DFT results

compound	space group	case	functional	remark	result	observed
Ga3Al3AsSb5	#6	-	PBEsol	-	lattice constant a 7.420 angstrom; lattice parameter b 4.292 angstrom; c 10.49 angstrom	-
kagome-staircase Ni3V2O8	-	substitutional Ti on the vanadium site, 1-in-4 replacement	MS1	-	total magnetic moment per cell 11 μB; largest atomic spin magnetic moment 1.636 μB	-
V15Ru intermetallic	#221	substitutional Cr on the vanadium site (site 4 of 4), 1-in-30 replacement	r²SCAN	-	substitution energy E_sub 0.20 eV	-
Ti4In3 intermetallic	#176	-	HSE06	-	density of states within about 0.4 eV of the Fermi energy 0.597 states/eV per atom	-
MgVRuCo intermetallic	#216	neutral antisite Ru on the Mg sublattice, 32-site supercell	MVS	doubtful	density of states within about 0.4 eV of the Fermi energy 0.578 states/eV per atom; spin polarization near EF 10.25 %; total magnetic moment per cell 5.276 μB; largest atomic spin magnetic moment 1.448 μB	-
Ti6N (titanium nitride)	#12	-	LDA	-	density of states within about 0.4 eV of the Fermi energy 1.018 states/eV per atom	-
TaNiCu intermetallic	#187	-	HSEsol	-	calculated band gap 0.00 eV	-
Ba2ZnGa4Ge3 (barium zinc gallium germanide)	#115	neutral antisite Zn on the Ga sublattice (site 3 of 3), 30-site supercell	PBEsol	-	density of states within about 0.4 eV of the Fermi energy 0.311 states/eV per atom	-
Zr7In	Fm-3m	neutral Zr-on-In antisite, 32-atom cell, In-rich	HSE06	doubtful: it includes the strain energy of another functional's geometry	formation energy E_f 1.02 eV	-
Hf3Zr2C4N	#166	substitutional S on the N site, 1-in-4 replacement	PBEsol	-	density of states within about 0.4 eV of the Fermi energy 0.203 states/eV per atom	-
Sc4Rh2CuZn intermetallic	#166	neutral missing Zn atom, 32-site supercell	r²SCAN	-	density of states within about 0.4 eV of the Fermi energy 0.629 states/eV per atom	-
Ta2AgF12 (tantalum silver fluoride)	#2	-	r2SCAN+D3(BJ)	-	volume per atom 14.1 A^3/atom	volume = 14.84 Å³/atom (diffraction)